Calculated properties

PBEsol against the same mixture relaxed again predicts that In6WO12 (R-3) (compare: mixture) has a PBEsol energy relative to the mixture of competing phases of 8 meV per atom.
r2SCAN+rVV10 predicts that platinous sulfide (R-3m) has a calculated density of 10.68 g/cm3, a formation energy ΔE_cp relative to the most competing phases of 206 meV per atom, a cohesive energy of the solid of 4.91 eV per atom and a density of states at the Fermi level of 0.50 per eV per atom. In experiments on PtS (P42/mmc), the density is 10.06 g/cm³ and the cohesive energy is 4.83 eV per atom.
r2SCAN+rVV10 predicts that NiHfBr6 (P-31c) has a G-modulus of 11 GPa and a Young's modulus E of 28 GPa.
r2SCAN+rVV10 predicts that Na2Ga7Ge (P-4m2) has a magnetic moment of 0.00 Bohr magnetons per atom.
the study of a defect (r2SCAN, against HSE06's band edges) predicts that N on S's site in CdZnS2 (P-4m2) has a ΔE_f of the defect at midgap under optimal growth conditions for its formation of 2.54 eV.
DFT-r2SCAN gives La3ZnSi3 (Cmcm) a compression modulus of 64 GPa.
r2SCANh predicts that Hg8Zn3FeTe12 (P1) has a magnetic moment of 0.00 Bohr magnetons per atom.
RPBE predicts that the (010) surface of Ba4Si2O (P21/m) has a ΔE_N (RPBE) of -0.74 eV.
DFT-r2SCAN gives CuMgV2O7 (Cc) a mean atomic volume of 13.4 A^3/atom.
DFT-HSE06 gives Rb5DyO4 (Pmmn) (remark: 4f levels left out) a theoretical electronic band gap of 3.05 eV.
DFT-r2SCAN predicts that Ba8Bi15PO48 (P312) has a mean atomic volume of 17.1 A^3/atom.
DFT-r2SCAN predicts that the (11-20) Ca4Mg3 surface (R-3) has a surface formation energy of 0.63 J/m².
DFT-HSE06 predicts that WAg8Ge7Si8P24 (Cm) has a theoretical electronic band gap of 0.00 eV.
DFT-HSE06 gives pucherite (bismuth vanadium tetraoxide) a magnetic moment of 0.00 Bohr magnetons per atom.
r2SCAN+rVV10 predicts that ZrRh3B (Pm-3m) has a magnetic moment of 0.00 Bohr magnetons per atom.
DFT-HSE06 predicts that N-diniobium pentoxide has a theoretical lowest direct bandgap of 3.61 eV, a theoretical band gap including spin-orbit coupling of 3.19 eV, a calculated density of 4.51 g/cm3 and a formation energy ΔE_cp relative to the most competing phases of -76 meV per atom. In experiments on Nb2O5 (orthorhombic, Pbam), the band gap is 3.5 eV. In experiments on Nb2O5 (phase not stated), the density is 4.47 g/cm³.
r2SCAN+U (on a learned potential's structures, which DFT didn't relax again where its forces were small, with any size correction from that potential's own relaxations) gives LuCrO3 (Pnma) (remark: here with no correction for the supercell's size) a 3D percolation barrier for vacancy-mediated O migration of 1.24 eV.
HSEsol predicts that HgSc16Ge7Se32 (P-43m) has a mean atomic volume of 25.1 A^3/atom.
r2SCAN+rVV10 gives interstitial C in MgHg2Se3 (Imm2) a binding energy of a single interstitial C atom of -4.68 eV, a ΔV_rel(C_i) of 3.6 Å3 and a net cell magnetic moment change ΔM for one added C atom of 0.00 μ_B.
r2SCAN+U predicts that ferberite (ferrous tungstate) has a maximum local magnetic moment of 3.45 μ_B, a saturation magnetic polarisation J_s of 0.00 T and an energy of the lowest non-ferromagnetic order relative to the ferromagnetic state of -5 meV per magnetic atom. In experiments on it, the ordered moment is 4.75 μB (for Fe, at 30 K, by neutron diffraction, on a powder).
DFT-r2SCAN predicts that NaV11Ga8C4 (C2) (no spin) has an E_f of -0.32 eV per atom.
r2SCAN+rVV10 predicts that BaZnP2O7 (P-1) has a calculated density of 4.44 g/cm3, a formation energy ΔE_cp relative to the most competing phases of -29 meV per atom and a cohesive energy of the solid of 5.49 eV per atom.
HSEsol gives Zn16Si16CSb31 (C2) a mean atomic volume of 26.1 A^3/atom.
G0W0 with spin-orbit coupling gives CsBiHgTe3 (Cmcm) a theoretical electronic band gap of 0.71 eV.
DFT-r2SCAN predicts that Nb48Si15P (P1) has an E_f of -0.50 eV per atom.
r2SCAN, quasi-harmonic to first order predicts that Sc5Ge3 (P63/mcm) has an average linear CTE at 300 K (r2SCAN) of 10.6 ×10⁻⁶ K⁻¹, a mean linear CTE (300–1000 K, r2SCAN) of 11.3 ×10⁻⁶ K⁻¹, a thermodynamic Gruneisen parameter γ_th at T = 300 K from the r2SCAN meta-GGA of 1.42, a (∂P/∂T)_V at 300 K (r2SCAN) of 2.77 MPa/K, a r2SCAN a-axis CTE at 300 K of 9.0 ×10⁻⁶ K⁻¹ and an α_b (300 K, r2SCAN) of 9.0 ×10⁻⁶ K⁻¹.
DFT-r2SCAN gives V3W (Cmmm) a magnetic moment of 0.00 Bohr magnetons per atom.
RPBE predicts that the (0 0 1) Ir4CuB3 surface (Pmmm) (remark: on the Ir side of (001), next to Ir) has an activation barrier E_a for dissociating gaseous H2O on the surface, calculated with the RPBE functional of 0.58 eV, an activation barrier E_a for H2O(ads) dissociation calculated with the RPBE functional of 0.72 eV, a RPBE energy of the H2O dissociation transition state relative to the gas-phase molecule and clean surface of 0.578 eV and an E_ads(dissociated H2O, adjacent fragments, RPBE) of -0.06 eV.
r2SCAN+rVV10 gives ordered CdSe0.5S0.5 (P-4m2) a mean atomic volume of 26.7 A^3/atom.
DFT-HSE06 gives MgNiGe (Pnma) a theoretical electronic band gap of 0.00 eV.
r2SCAN+rVV10 gives the (110) surface of Nb5S4 (I4/m) a vacuum work function of 3.52 eV.
r2SCAN+rVV10 gives Tl2HgSiSe4 (I-42m) a mean atomic volume of 26.8 A^3/atom.